r2SCAN+U predicts that V4Fe2O13 (P2/m) has an energy of formation of -2.11 eV per atom.
r2SCAN gives AlLuO3 (P63cm) an energy of formation of -3.56 eV per atom.
r2SCAN+rVV10 predicts that TaPO2N2 (Fdd2) has an energy of formation of -1.83 eV per atom.
r2SCAN predicts that InTl2Pt4Rb3 (Cmmm) has an energy of formation of -0.23 eV per atom.
r2SCAN+U gives Fe2K2Cs5F11 (Cm) an energy of formation of -2.82 eV per atom.
r2SCAN+rVV10 gives sperrylite (PtAs2) an energy of formation of -0.60 eV per atom. Experiment gives it a formation enthalpy of -0.607 eV per atom (give or take 0.051, at 298 K, from decomposition pressures by torsion effusion).
r2SCAN+rVV10 gives AgAs (P212121) an energy of formation of 0.12 eV per atom.
r2SCAN+rVV10 predicts that CeCI (C2/m) has an energy of formation of -1.03 eV per atom.
HSEsol gives Li2InGaTe4 (I-4) an energy of formation of -0.73 eV per atom.
r2SCAN gives KNiAu3C6N6 (P312) an energy of formation of 0.13 eV per atom.
r2SCAN predicts that NaKF2 (I41/amd) has an energy of formation of -2.89 eV per atom.
r2SCAN predicts that RbNb(BO3)2 (R-3m) has an energy of formation of -2.68 eV per atom.